LAK predicts that Al3PAsSb (P3m1) (-3% biaxial strain in the (0001) plane) has a computed smallest direct gap of 1.301 eV.
PET-MAD-S 1.6 (machine-learned potential) predicts that OsPb (P213) has an energy of formation of 1.13 eV/atom.
PBE gives Zn2GaAl3O8 (Cm) (-1.5% biaxial strain in the (001) plane) a volume of 10.2 Å³/atom.
PBE gives ordered Ge1.5Si1.5N4 (P-6) (under biaxial strain of +1.2% in the (0001) plane) an energy relative to the unstrained cell of 4.492 meV/atom and a mean in-plane stress, positive in tension of 5.309 GPa.
PBEsol predicts that NbW2MoSi8 (Cmmm) (-1.5% biaxial strain in the (100) plane) has a volume of 13.3 Å³/atom.
rigid-ion Morse (force field) gives Sr3Ti2ZrO9 (P4/mmm) (remark: without LO-TO splitting) a top optical phonon of 1021 cm-1.
PBE gives diaspore (AlHO2) a volume of 7.6 Å³/atom. As measured, it has a volume of 7.37 Å³/atom (diffraction).
PBE gives W4FeNiP6 (C2/m) a largest spin moment on one atom of 0.000 μB.
WC gives RuTeSe (Pmn21) a mean electron mass of 0.75 m_e.
r2SCAN predicts that MgGdGa (P-62m) (remark: doubtful) has a density of states within about 0.2 eV of the Fermi level of 0.265 states/eV per atom and a spin polarisation near the Fermi level of 24.24 %.
PBE predicts that Co2Pd3Zn8 (I-43m) has an energy of formation of -0.23 eV/atom.
PBE gives Ge (I4/mmm) (initial structure: I4/mmm) (remark: doubtful: it includes the strain energy of another functional's geometry) an energy relative to the diamond structure of 300.6 meV/atom.
HSE06@PBE predicts that CsO3Cl (P21/m) has a computed band gap of 7.20 eV.
SevenNet-0 (machine-learned potential) predicts that IrCo3GeSi3 (R3) has a volume of 12.0 Å³/atom.
PET-OMat-S (machine-learned potential) gives Fe2Co2BC (Pm) an energy of formation of 0.00 eV/atom.
PBE+U gives Eu4Au9Hg13 (P-6m2) a net moment of 1.09 μB/atom.